Simulation summary

LiBaAs (P-6m2); r²SCAN; calculated E_gap 0.96 eV
TaPd2Ni (P4/mmm); r²SCAN; average DOS within approximately ±0.2 eV of the Fermi level 1.165 states/eV per atom; average Fermi velocity 2.160 10⁵ m/s; spin polarization near the Fermi level 49.35 %; highest spin moment of any atom 0.350 μ_B
Ag2CuMg (Pmm2); HSE; heat of formation -0.06 eV per atom
Mg5Zn2O7 (I4/mmm), at 5 GPa; r²SCAN; volume change -2.633 %
YFe2GeSi (I4mm), +1.5% biaxial strain in the (001) plane, other dimensions held; HSE; calculated E_gap 0.00 eV
MgZnO2 (P3m1); HSE; calculated E_gap 3.35 eV [measured: MgZnO2 (alloy, P63mc): band gap 4.5 eV (film)]
V3C2Si (P6_3/mmc); GGA-PBEsol; electrical resistivity at 300 K 38.3 μΩ cm
ScLu2AlO6 (C2/m); MACE-MPA-0+D3(BJ) (machine-learned potential); minimum optical phonon frequency ω_min at the Γ point (imaginary modes negative) -77.77 cm^-1